Calculated properties

* rhombohedral NiAl(101̄0) surface [R3̄m, #166], d_slab = 7.0 Å: LDA (remark: doubtful: it includes the strain energy of another functional's geometry) specific surface energy 1.60 J m-2
* rhombohedral GeTiO₃ [R3̄, #148]: PBEsol highest zone-center phonon frequency of the computed cell 675.0 cm-1
* cubic Al₃Ag(111) surface [Pm3̄m, #221], d_slab = 18.8 Å: EAM (force field) specific surface energy 0.95 J m-2
* TiPtSi2 [Pm], Ag substituting for Pt (site 2 of 4), 1 in 8: PBE (remark: doubtful: it includes the strain energy of another functional's geometry) substitution energy 1.78 eV
* TaW2 [Fmmm]: PBE (remark: doubtful: it includes the strain energy of another functional's geometry) formation energy from the elements -0.06 eV/atom
* tetragonal LaNi₂SiGe(110) surface [I4mm, #107], d_slab = 4.1 Å: r²SCAN (remark: doubtful: it includes the strain energy of another functional's geometry) specific surface energy 1.42 J m-2
* Mg2SnZn3S3Se3 [P31m], (10-10) surface, 6.0 Å film: PET-OMAD-S (machine-learned potential) specific surface energy 0.36 J m-2
* β-GaAlO3 [C2/m], (001) surface, 22.4 Å film: PBE E_vac − E_CBM 5.51 eV
* hexagonal NbWSe₂Te₂ [P6̄m2, #187], tantalum-for-tungsten substitution, 11.1% Ta doping: PBE (remark: doubtful) N(E) within ~0.4 eV of E_F 0.538 states/eV per atom
* tetragonal ordered Cd₀.₅Zn₀.₅Te(110) surface [I4̄2d, #122], d_slab = 11.1 Å: MS2 calculated band gap E_g 1.74 eV
* Ta2Mo2CN3 [P3m1], neutral N vacancy (site 1 of 3), 32-atom cell: PBEsol N(E) within ~0.4 eV of E_F 0.417 states/eV per atom
* rhombohedral VBr₃ [R3̄, #148], ultrathin sheet, 2-layer: optB88-vdW maximum local spin moment 1.985 μ_B
* rhombohedral ordered AlP₀.₂As₀.₈(112̄0) surface [R3m, #160], d_slab = 6.0 Å: PBE ionization potential (IP) 5.39 eV
* β-InSe [P63/mmc]: HSE06@PBE calculated band gap E_g 0.98 eV; vs lab value: band gap = 1.34 eV (as the energy of the lowest free exciton, at 17 K, by optical absorption, on a single crystal)
* orthorhombic K₂AgAs [Cmcm, #63]: PBE+D3(BJ) calculated band gap E_g 1.06 eV
* cubic Te₃Se₅ [Pm3̄m, #221]: WC (remark: doubtful: it includes the strain energy of another functional's geometry) mixing energy relative to Te and Se in the Pm3̄m structure -4.293 meV per atom